First-principles data

| Crystal | Space group | Case | Method | Remark | Cell volume per atom [Å^3/atom] | observed |
|---|---|---|---|---|---|---|
| AlNi | P2_13 | - | MS1 | - | 12.0 | AlNi (Pm-3m): volume = 11.96 Å³/atom (diffraction) |
| SnCdBa | Imm2 | - | r²SCAN | - | 32.1 | - |
| B7N5P2 | I-4m2 | at 5 GPa | PET-OMat-S+D3(BJ) (machine-learned potential) | - | 7.1 | - |
| In8AuAg3 | Pm-3m | - | PET-OMAD-S (machine-learned potential) | - | 23.4 | - |
| BaCu2SiSe2Te2 | C2 | - | vdW-DF3-opt2 | - | 26.8 | - |
| Rb4H4TeSSe2 | Cm | - | GGA-PBEsol | - | 28.7 | - |
| zinc-blende InP | - | biaxial ε∥ = +2%, (110) plane | r²SCAN | - | 26.5 | unstrained InP (F-43m): volume = 25.03 Å³/atom (diffraction) |
| tetragonal zircon VBiO4 | - | - | r²SCAN | - | 14.4 | volume = 14.63 Å³/atom (diffraction) |
| Al5N2As3 | R3m | - | HSE | - | 17.4 | - |
| ordered In0.75Al0.25As0.75Sb0.25 | Pmm2 | at 1.5 GPa | CHGNet 0.3.0 (machine-learned potential) | doubtful: it relaxed to a cell whose proportions differ from the given one's by over 8% | 28.1 | - |
| AuCu4Lu | F-43m | - | r2SCAN+rVV10 | - | 14.1 | - |
| Sr2La2NaLiS2Se4 | Amm2 | - | PET-OMat-S (machine-learned potential) | - | 27.1 | - |
| Ni2ScSi2 | I4/mmm | - | optPBE-vdW | - | 14.1 | - |
| VS2 | R-3m | - | vdW-DF2 | - | 19.9 | - |
| W5TaTi2 | C2/m | biaxial ε∥ = +1.5%, (001) plane | EAM (force field) | - | 16.8 | - |
| Sn2ZrSr2BaO9 | P3m1 | - | MACE-MPA-0 (machine-learned potential) | - | 14.4 | - |
| La2AsTe | P4/mmm | - | PET-OMat-S (machine-learned potential) | - | 31.8 | - |
| AlTa4 | I4/m | - | optB88-vdW | - | 17.9 | - |
| Al2CaO4 | P2_1/m | -2.4% uniaxial strain parallel to [100] | rigid-ion Morse (force field) | - | 10.1 | unstrained Al2CaO4 (P21/c): volume = 12.73 Å³/atom (diffraction) |
| OsO4 | I-42m | at 6 GPa | r2SCAN+rVV10 | - | 12.5 | OsO4 (C2) at ambient pressure: volume = 16.43 Å³/atom (diffraction) |
| Sn2ZrS2Se4 | P3m1 | - | HSE06+D3(BJ) | - | 23.5 | - |
| BeO | P42/mnm | -1.2% biaxial strain in the (001) plane | r²SCAN | - | 7.0 | unstrained BeO (P42/mnm): volume = 6.97 Å³/atom (diffraction) |
| ordered Hg0.25Cd0.75Se0.25Te0.75 | R3m | - | SevenNet-0 (machine-learned potential) | - | 35.0 | - |
| Au4Pt5 | I4/mmm | - | GGA-PBEsol | - | 15.9 | - |
| ScY2N2 | Cm | - | HSE | - | 16.9 | - |
| PtSbTe | Pmn21 | - | r²SCAN | - | 25.1 | - |
| SnCuGe2O6 | R3 | - | r2SCAN+rVV10 | - | 11.3 | - |
| Ni3Sn | P63/mmc | - | GGA-PBEsol | - | 12.4 | volume = 12.89 Å³/atom (diffraction) |
| AlV3 | P4/mmm | biaxial ε∥ = -1.6%, (100) plane | r2SCAN-L | - | 13.6 | - |
| ordered Cd0.25Zn0.75Se0.5S0.25Te0.25 | Cm | - | Stillinger-Weber (force field) | - | 24.6 | - |
| SrAlGa4 | P6/mmm | - | rMS-RPBEl | - | 21.1 | - |
| CoAg2SnSe4 | I-4 | - | GGA-PBEsol | not the ground state | 24.8 | - |